Calculated properties

Calculations on a (110)-oriented surface of Pb₃Sn₂Se₂Te₃ (space group C2/m) (8.3 Å film) with PBEsol yield an IP of 4.6 eV.
Calculations on a (100)-oriented surface of AgCuAl₂Te₄ (space group I-42m) (9.1 Å film) with HSE06 yield an IP of 5.6 eV.
Calculations on a (001)-oriented surface of Li₃Ba₂NbN₄ (space group C2/c) (19.1 Å film) with HSE06 yield an IP of 3.5 eV.
Calculations on a (100)-oriented surface of Ca₂MgS₃ (space group Immm) (11.6 Å film) with r²SCAN+D3(BJ) yield an IP of 4.7 eV.
With HSE06@PBE, we obtain for a (100)-oriented surface of Zn₂Sn₂GeO₈ (space group C2/m) (10.4 Å film) an IP of 8.6 eV.
Calculations on a 2D slab of germanium selenide (GeSe) (space group R-3m) (1 layer) with MVS (remark: doubtful) yield an IP of 6.3 eV. In experiments on GeSe (orthorhombic (GeS-type, Pnma)), the ionisation energy is 5.47 eV (photoemission).
Calculations on the (11-20) surface of Cd2Zn3S2Se3 (space group R3m) (8.0 Å film) with LDA yield an IP of 6.0 eV.
Calculations on a sheet of 3R-WS2 (space group R3m) (3 layers) with r²SCAN+D3(BJ) (remark: doubtful) yield an IP of 5.4 eV. Measurements on WS2 (R3m) find an ionisation energy of 5.74 eV (film, 1 layer).
With TM, we obtain for a (100)-oriented surface of K₂PtH₄ (space group P4₂/mnm) (5.6 Å film) an IP of 4.7 eV.
Calculations on a (10-11)-oriented surface of SrAs₂O₆ (space group P6₃/mcm) (5.9 Å film) with HSE03 yield an IP of 8.1 eV.
With SOGGA, we obtain for a 2D slab of W₂Se₃Te (space group Pm) (1 layer) (remark: doubtful) an IP of 5.0 eV.
With PBEsol, we obtain for a (010)-oriented surface of Si₂CGe (space group Cm) (8.3 Å film) an IP of 4.7 eV.
Calculations on a (110)-oriented surface of Co₃In₂O₈ (space group C2/m) (4.9 Å film) with HISS (remark: doubtful: this k-mesh is coarse for a metal) yield an IP of 7.8 eV.
With PBEsol, we obtain for a (010)-oriented surface of MgZnS₂ (space group Pnma) (9.1 Å film) an IP of 5.8 eV.
Calculations on a (11-20)-oriented surface of barium nickelate (BaNiO₃) (space group P6₃mc) (11.2 Å film) with HSE06 yield an IP of 6.4 eV.
With HISS, we obtain for a 2D slab of InGa₃Se₃S an IP of 6.7 eV.